Simulation summary

formula & space group & system & theory & remark & result & experiment \\
\hline
RbKC2 & Pnma & Cs substituting for Rb, 1 in 8 & DFT (r2SCAN) & - & computed widest DOS gap near the Fermi level E_F 4.057 eV; computed energy separation between the highest filled and lowest empty states 4.057 eV & - \\
hexagonal gallium telluride & - & Mn at the Te position (Mn_{Te}), 1 in every 16 substituted & N12-SX & - & computed widest DOS gap near the Fermi level E_F 0.535 eV; computed energy separation between the highest filled and lowest empty states 0.535 eV; net magnetic moment of the simulation cell (spin only) 3 Bohr magnetons; largest local spin magnetic moment μ_spin 3.732 Bohr magnetons & GaTe (P63/mmc): smallest direct gap = 1.45 eV (film, optical transmission) \\
orthorhombic Lu₃TaO₇ & C222₁, #20 & - & DD-RSH-CAM & - & computed widest DOS gap near the Fermi level E_F 6.556 eV; computed energy separation between the highest filled and lowest empty states 6.556 eV & - \\
monoclinic NiS₆F₂ & C2/m, #12 & - & hybrid DFT (HSE06) & - & computed widest DOS gap near the Fermi level E_F 2.654 eV; computed energy separation between the highest filled and lowest empty states 2.654 eV & - \\
hexagonal K₆MnTe₄ & P6₃mc, #186 & neutral vacant Te site (Va_{Te}) (8-fold site), 44-site supercell & hybrid DFT (HSE06) & - & computed widest DOS gap near the Fermi level E_F 1.450 eV; computed energy separation between the highest filled and lowest empty states 0.583 eV; net magnetic moment of the simulation cell (spin only) 20 Bohr magnetons; largest local spin magnetic moment μ_spin 4.616 Bohr magnetons & - \\
tetragonal MgCu₂O₄ & I4₁/amd, #141 & neutral H in an interstitial position (Hᵢ), 28-site supercell & HISS & doubtful & computed widest DOS gap near the Fermi level E_F 1.427 eV & - \\
monoclinic CdZn₂Se₂Te & Cm, #8 & neutral vacant Zn site (Va_{Zn}) (site 3 of 4), 36-site supercell & DFT (r2SCAN) & - & computed widest DOS gap near the Fermi level E_F 1.432 eV; computed energy separation between the highest filled and lowest empty states 0.000 eV & - \\
rhombohedral Li₂TaNbO₆ & R3, #146 & Ti at the Ta position (Ti_{Ta}), 1 in every 4 substituted & DFT (PBEsol) & - & computed widest DOS gap near the Fermi level E_F 3.360 eV; computed energy separation between the highest filled and lowest empty states 0.000 eV & - \\
Ga3AlTeSe3 & P3m1 & - & GAM & - & computed widest DOS gap near the Fermi level E_F 0.700 eV; computed energy separation between the highest filled and lowest empty states 0.700 eV & - \\
Cs2Li3At5 & C2/m & - & hybrid DFT (HSE06) & - & computed widest DOS gap near the Fermi level E_F 3.707 eV; computed energy separation between the highest filled and lowest empty states 3.707 eV & - \\
Ag2HgSnS2Te2 & Fmm2 & Au substituting for Ag, 1 in 8 & hybrid DFT (HSE06) & doubtful: the cells may differ in a second way, such as a distortion that only some of them made, so their differences needn't come from the stated change & computed widest DOS gap near the Fermi level E_F 0.846 eV; computed energy separation between the highest filled and lowest empty states 0.846 eV & - \\
rhombohedral YTl₂InBr₆ & R3, #146 & Pb at the Tl position (Pb_{Tl}) (site 2 of 2), 1 in every 6 substituted & DSH & doubtful & computed widest DOS gap near the Fermi level E_F 1.958 eV & - \\
rhombohedral CsLaIn₂Br₆ & R3, #146 & - & hybrid DFT (HSE06) & - & computed widest DOS gap near the Fermi level E_F 3.511 eV; computed energy separation between the highest filled and lowest empty states 3.511 eV & - \\
ZrSn₂Se₆ & - & neutral Se-on-Sn antisite defect (Se_{Sn}) in a sheet, 36-site supercell & HSEsol & - & computed widest DOS gap near the Fermi level E_F 1.049 eV; computed energy separation between the highest filled and lowest empty states 1.049 eV & - \\
HfGe3O8 & C2/m & Si substituting for Ge (site 2 of 2), 1 in 9 & B1WC & - & computed widest DOS gap near the Fermi level E_F 3.773 eV; computed energy separation between the highest filled and lowest empty states 3.773 eV & - \\
rhombohedral ordered MgSe₀.₅Te₀.₅ & R-3m, #166 & neutral vacant Se site (Va_{Se}), 52-site supercell & hybrid DFT (HSE06) & - & computed widest DOS gap near the Fermi level E_F 0.726 eV; computed energy separation between the highest filled and lowest empty states 0.726 eV & - \\
rhombohedral SrNiH₆ & R-3m, #166 & neutral vacant H site (Va_{H}), 32-site supercell & RS-DDH & - & computed widest DOS gap near the Fermi level E_F 2.301 eV; computed energy separation between the highest filled and lowest empty states 2.301 eV; net magnetic moment of the simulation cell (spin only) 1 Bohr magnetons; largest local spin magnetic moment μ_spin 0.567 Bohr magnetons & - \\
hexagonal CaMo₆Te₆ & P-6, #174 & neutral Ca-on-Mo antisite defect (Ca_{Mo}) (site 1 of 2), 26-site supercell & PBE0 & - & computed widest DOS gap near the Fermi level E_F 1.546 eV; computed energy separation between the highest filled and lowest empty states 1.546 eV & - \\
trigonal InSiTe₃ & P-31m, #162 & Pt at the Te position (Pt_{Te}), 1 in every 18 substituted & hybrid DFT (HSE06) & - & computed widest DOS gap near the Fermi level E_F 0.906 eV; computed energy separation between the highest filled and lowest empty states 0.906 eV & - \\
orthorhombic SrYCuS₃ & Cmcm, #63 & Sc at the Y position (Sc_{Y}), 1 in every 6 substituted & r2SCAN+rVV10+SOC & - & computed widest DOS gap near the Fermi level E_F 1.424 eV; computed energy separation between the highest filled and lowest empty states 1.424 eV & - \\
tetragonal Cs₂AgF₅ & P4/mmm, #123 & - & r2SCAN0 & doubtful: the cells may be in different spin or electronic states, so their differences needn't come from the stated change & computed widest DOS gap near the Fermi level E_F 4.000 eV & - \\
monoclinic Pb₆Se₅Te & C2/m, #12 & neutral Se-on-Pb antisite defect (Se_{Pb}) (site 1 of 2), 36-site supercell & hybrid DFT (HSE06) & - & computed widest DOS gap near the Fermi level E_F 0.414 eV; computed energy separation between the highest filled and lowest empty states 0.000 eV & - \\
rhombohedral KZn₄P₃ & R-3m, #166 & Cu at the Zn position (Cu_{Zn}) (4-fold site), 1 in every 16 substituted & vdW-DF-cx & - & computed widest DOS gap near the Fermi level E_F 0.507 eV; computed energy separation between the highest filled and lowest empty states 0.000 eV & - \\
orthorhombic MgScCrS₄ & Imma, #74 & neutral Sc-on-Mg antisite defect (Sc_{Mg}), 28-site supercell & mTASK & - & computed widest DOS gap near the Fermi level E_F 1.305 eV; computed energy separation between the highest filled and lowest empty states 0.000 eV & - \\
tetragonal BaBr₂F₈ (barium tetrafluorobromate) & I-4, #82 & neutral vacant Ba site (Va_{Ba}) (8-fold site), 44-site supercell & r2SCAN+rVV10 & - & computed widest DOS gap near the Fermi level E_F 3.755 eV; computed energy separation between the highest filled and lowest empty states 0.000 eV & - \\
orthorhombic SrHgGeSe₄ & Ama2, #40 & - & DD-r2SCANH & - & computed widest DOS gap near the Fermi level E_F 2.417 eV; computed energy separation between the highest filled and lowest empty states 2.417 eV & optical gap = 2.42 eV (at an unstated temperature) \\
Na2Li2CaBi2 & R-3m & - & DFT (LDA) & - & computed widest DOS gap near the Fermi level E_F 0.385 eV; computed energy separation between the highest filled and lowest empty states 0.385 eV & - \\
orthorhombic AgHS & Ama2, #40 & Cl at the S position (Cl_{S}), 1 in every 8 substituted & DFT (LDA) & - & computed widest DOS gap near the Fermi level E_F 0.600 eV; computed energy separation between the highest filled and lowest empty states 0.000 eV & - \\
MoTlOCl4 & - & sheet & HSE03 & - & computed widest DOS gap near the Fermi level E_F 2.063 eV; computed energy separation between the highest filled and lowest empty states 2.063 eV; largest local spin magnetic moment μ_spin 0.465 Bohr magnetons & - \\
orthorhombic SrO₂ (strontium peroxide) & Cmcm, #63 & La at the Sr position (La_{Sr}), 1 in every 12 substituted & hybrid DFT (HSE06) & - & computed widest DOS gap near the Fermi level E_F 3.111 eV; computed energy separation between the highest filled and lowest empty states 3.111 eV; net magnetic moment of the simulation cell (spin only) 1 Bohr magnetons; largest local spin magnetic moment μ_spin 0.502 Bohr magnetons & - \\
theta-aluminum oxide & - & Rh at the Al position (Rh_{Al}) (6-fold site), 1 in every 24 substituted & DSH & - & computed widest DOS gap near the Fermi level E_F 7.579 eV; computed energy separation between the highest filled and lowest empty states 7.579 eV & undoped Al2O3 (θ, C2/m): band gap = 7.4 eV \\
orthorhombic CaYAuSeTe₂ & Cmcm, #63 & Co at the Au position (Co_{Au}), 1 in every 6 substituted & LC-ωPBE & - & computed widest DOS gap near the Fermi level E_F 5.677 eV; computed energy separation between the highest filled and lowest empty states 5.677 eV; net magnetic moment of the simulation cell (spin only) 2 Bohr magnetons; largest local spin magnetic moment μ_spin 1.854 Bohr magnetons & - \\